Calculated properties

crystal	symmetry	system	theory	remark	result	measured
SnSb2Se2Te2	R3m	tin-site lithium (Li_Sn), 1 in 4	r2SCAN	doubtful: it includes the strain energy of another functional's geometry	energy of substitution -1.14 eV	-
β-GaSe	P63/mmc	-	optB86b-vdW	-	calculated E_g (direct) 0.893 eV	smallest direct gap = 1.97 eV (powder, diffuse reflectance)
ordered Sn0.5Ge0.5Se2	C2/m	-	PBE+D3(BJ)	-	E_f -0.24 eV/atom	-
Fe5PtNi4	Pmmm	-	PBE	-	magnetic moment per atom 1.63 Bohr magnetons per atom	-
CrFeRh2	Pmmm	(110) surface, 4.2 Å film	PBEsol	doubtful	magnetic moment per atom 0.25 Bohr magnetons per atom	-
ordered Sn0.125Si0.875	P3m1	neutral tin vacancy (V_Sn), 32-atom cell, Sn-rich	PBE	doubtful: it includes the strain energy of another functional's geometry	energy of formation 1.42 eV	-
TiMoS2Se2	P3m1	selenium-site phosphorus (P_Se) (next to 3 Ti), 1 in 8	LDA	doubtful: it includes the strain energy of another functional's geometry	energy of substitution 1.78 eV	-
Bi5SbTe2Se7	-	atomically thin sheet	r2SCAN	-	VBM depth below vacuum 5.94 eV	-